With r²SCAN+U, we obtain for Ca2 Cl1 Fe1 O3 (P4/nmm) an average volume per atom of 14 Å3/atom. In experiments on Ca2 Cl1 Fe1 O3 (P4/nmm), the volume is 14.44 Å³/atom (diffraction).
Calculations on F1 O4 P1 Sn1 (Pnma) with r²SCAN yield an average volume per atom of 13 Å3/atom.
With HSE06+SOC, we obtain for holes in the valence band of K2Pb(SO4)2 (potassium lead sulfate) (R-3m) a thermopower S with 1e+18 carriers/cm³ at 900 K of 790 uV/K, a thermopower S with 1e+19 carriers/cm³ at 900 K of 592 uV/K, a thermopower S with 1e+20 carriers/cm³ at 900 K of 393 uV/K and a thermopower S with 1e+21 carriers/cm³ at 900 K of 191 uV/K.
With r²SCAN, we obtain for Ca1 Nb1 O6 Sb1 (P-31c) (at 300 K) an a-axis lattice thermal conductivity of 7.6 W/(m K), a lattice thermal conductivity along [010] of 7.6 W/(m K) and a lattice part of the thermal conductivity along c of 3.7 W/(m K).
Calculations on orthorhombic perovskite NaOsO3 with HSE yield a high-frequency dielectric constant of 9.20, a n of 3.03, a birefringence δ of 0.051, a normal-incidence reflectivity from ε∞ of 0.254 and an optical polarizability of 9.44 Å³ per formula unit.
Calculations on Bi4 S7 Sr1 (Cm) with HSE yield a high-frequency dielectric constant of 9.47, a n of 3.08, a birefringence δ of 0.409, a normal-incidence reflectivity from ε∞ of 0.260 and an optical polarizability of 55.8 Å³ per formula unit.
Calculations on Ag1 S1 Se1 Y1 (P21) with r²SCAN yield a peak electromechanical coupling k² of the shear thickness mode of 0.8 %, a largest effective transverse piezoelectric coefficient of a clamped film of 0.38 C/m² and a maximum piezoelectric energy-harvesting figure of merit (FOM) of 0.98 GPa.
Calculations on Cu6 S8 Ta1 V1 (P-4m2) (at 300 K) with r²SCAN yield a cubic-to-harmonic force ratio in percent at classical thermal displacements of 19, a percent 4-phonon contribution to τ⁻¹ of heat-carrying phonons of 12 and a Wigner coherence term as a percentage of total κL of 2.
With r²SCAN, we obtain for protoenstatite (magnesium metasilicate) (at 300 K) a median phonon MFP for thermal transport of 13 nm, a median group velocity of heat-carrying phonons of 3.9 km s⁻¹ and a median phonon lifetime (heat-carrying modes) of 3.2 ps.
Calculations on the Te 3d core level of hexagonal molybdenum ditelluride (reference: NiTe2, in space group 164) with r²SCAN yield a VBM-referenced binding energy (BE) of 572.47 eV, a core-level shift of -0.15 eV, a ΔBE (initial-state contribution) of -0.80 eV and a core-hole screening contribution to the binding energy shift of 0.65 eV.
With r²SCAN, we obtain for Ag2PdPt3S8 (P2/m) an Ag-projected mean phonon frequency of 83 cm⁻¹, a Pd-projected mean phonon frequency of 190 cm⁻¹, a Pt-projected mean phonon frequency of 140 cm⁻¹ and a S-projected mean phonon frequency of 291 cm⁻¹.
Calculations on conduction-band electrons in As1 S2 Sb2 (C2/m) with r²SCAN+SOC (remark: The undoped crystal's own electrons and holes change the coefficient by 10 μV/K or more up to 10¹⁸ per cm³ at 600 K and up to 10¹⁹ at 900 K, and the second set's often at heavier doping and lower temperature too. Those values hang on the gap, and on giving electrons and holes the same relaxation time. r2SCAN usually makes a gap too narrow. HSE06 gives these bands a gap of 0.59 eV) yield a peak τ-scaled power factor σS²/τ at room temperature under the constraint abs(S) ≥ 100 μV K⁻¹ of 4.9 ×10¹⁰ W/(m K² s), a peak τ-scaled power factor σS²/τ at 600 K under the constraint abs(S) ≥ 100 μV K⁻¹ of 16 ×10¹⁰ W/(m K² s) and a peak τ-scaled power factor σS²/τ at 900 K under the constraint abs(S) ≥ 100 μV K⁻¹ of 54 ×10¹⁰ W/(m K² s).
Calculations on C40 tantalum disilicide (P6222) (at 300 K) with r²SCAN yield a median phonon MFP for thermal transport of 160 nm, a median group velocity of heat-carrying phonons of 3.8 km s⁻¹ and a median phonon lifetime (heat-carrying modes) of 35 ps.
Calculations on holes in Sr3CaF8 (I4/mmm) with HSE06+SOC yield a thermopower S with 1e+18 carriers/cm³ at room temperature of 809 uV/K, a thermopower S with 1e+19 carriers/cm³ at room temperature of 611 uV/K, a thermopower S with 1e+20 carriers/cm³ at room temperature of 414 uV/K and a thermopower S with 1e+21 carriers/cm³ at room temperature of 230 uV/K.
Calculations on Ag1 Ca1 Sb1 (P63mc) with r²SCAN (remark: signs depend on the cell's orientation) yield a SHG tensor component d33 of -117 pm/V and a SHG tensor component d31 of 66.0 pm/V.
Calculations on Bi2NiInO6 (Pc) with r²SCAN+U yield a vibrational free energy at 50 K of 51 meV atom⁻¹, a vibrational free energy at 100 K of 48 meV atom⁻¹, a vibrational free energy at 200 K of 36 meV atom⁻¹, a vibrational free energy at 298 K of 14 meV atom⁻¹, a vibrational free energy at 600 K of -90 meV atom⁻¹ and a vibrational free energy at 1000 K of -286 meV atom⁻¹.
Calculations on ordered Ga0.25Al0.75N (Pmn21) (at 300 K) with r²SCAN yield an a-axis lattice thermal conductivity of 120 W/(m K), a lattice thermal conductivity along [010] of 110 W/(m K) and a lattice part of the thermal conductivity along c of 120 W/(m K).
Calculations on Cu1 Ir1 S4 Si1 (Imma) (at 300 K) with r²SCAN yield a phonon frequency at which cumulative κ_lat reaches 50% of the total of 56 cm⁻¹ and a phonon frequency at which cumulative κ_lat reaches 90% of the total of 152 cm⁻¹.
With r²SCAN, we obtain for Ca4 O1 P1 Sb1 (I4mm) a refractive index n⊥ for polarisation normal to c of 2.673 and a refractive index for polarisation parallel to the c-axis of 2.598.
Calculations on L12 Ni3Sn with r²SCAN yield a Raman scattering efficiency S of the strongest mode of 0 ×10⁻⁹ per cm per sr and a spectrally integrated Raman efficiency (all bands) of 0 ×10⁻⁹ per cm per sr.
Calculations on Cr1 Ge1 O6 Sb1 (P42nm) with r²SCAN+U yield an average volume per atom of 10 Å3/atom.
With r²SCAN+rVV10, we obtain for RbMgScCl6 (P-31c) an avg. on-site spring constant k of Rb of 31 N/m, an avg. on-site spring constant k of Mg of 93 N/m, an avg. on-site spring constant k of Sc of 173 N/m and an avg. on-site spring constant k of Cl of 71 N/m.
Calculations on Ba3 Cu2 Mg2 P4 (P-3m1) with r²SCAN+SOC (remark: The undoped crystal's own electrons and holes change the coefficient by 10 μV/K or more up to 10¹⁸ per cm³ at 300 K, up to 10¹⁹ at 600 K and up to 10²⁰ at 900 K, and the second set's often at heavier doping and lower temperature too. Those values hang on the gap, and on giving electrons and holes the same relaxation time. r2SCAN usually makes a gap too narrow. HSE06 gives these bands a gap of 0.72 eV) yield a thermopower S (undoped, T = 300 K) of 118 uV/K, a thermopower S (undoped, T = 600 K) of 73 uV/K and a thermopower S (undoped, T = 900 K) of 50 uV/K.
Calculations on Ge1 Na1 S7 Sm3 (P63) with r²SCAN yield a Na-projected mean phonon frequency of 234 cm⁻¹, a Sm-projected mean phonon frequency of 102 cm⁻¹, a Ge-projected mean phonon frequency of 214 cm⁻¹ and a S-projected mean phonon frequency of 239 cm⁻¹.
Calculations on Bi1 Lu1 O2 (R-3m) with HSE06+SOC yield a thermopower S (undoped, T = 300 K) of 0 uV/K, a thermopower S (undoped, T = 600 K) of -1 uV/K and a thermopower S (undoped, T = 900 K) of -2 uV/K.
With r²SCAN, we obtain for Ca5 O13 V3 (P63/m) a Ps of 0.0 μC/cm².
Calculations on HfO(SO4) (hafnium oxysulfate) (Pnma) with r²SCAN yield a cohesive energy Ec including the spin-orbit interaction of 5.73 eV/atom.
Calculations on Ba1 Ge4 N7 Y1 (P63mc) with r²SCAN yield a peak electromechanical coupling k² of the shear thickness mode of 0.4 %, a largest effective transverse piezoelectric coefficient of a clamped film of 0.31 C/m² and a maximum piezoelectric energy-harvesting figure of merit (FOM) of 0.74 GPa.
With r²SCAN, we obtain for Ba2 Cu1 Mg2 P3 (P63/mmc) (at 600 K) a lattice thermal conductivity of 1.4 W/(m K), a lattice thermal conductivity κ_pure of isotopically pure material of 1.4 W/(m K), a lattice thermal conductivity including grain-boundary scattering (100 nm grains) of 1.2 W/(m K), a phonon thermal diffusivity Dph of 0.84 mm²/s, a volumetric heat capacity at constant volume of 1.66 MJ/(m³ K) and a heat-capacity-weighted anharmonic linewidth (% of frequency) of 5.2.
Calculations on cubic perovskite CsYbF3 (Pm-3m) with HSE06+SOC yield an undoped electrical conductivity over relaxation time at 900 K of 0.025 ×10¹⁸ per Ω m s.
Calculations on Ge1 K1 Pr1 Se4 (P21) with r²SCAN and r²SCAN+rVV10 yield an ε(0) of 10.
Calculations on Ba3MgGeN4 (Pnna) with r²SCAN yield a Ba-projected mean phonon frequency of 95 cm⁻¹, a Mg-projected mean phonon frequency of 330 cm⁻¹, a Ge-projected mean phonon frequency of 251 cm⁻¹ and a N-projected mean phonon frequency of 403 cm⁻¹.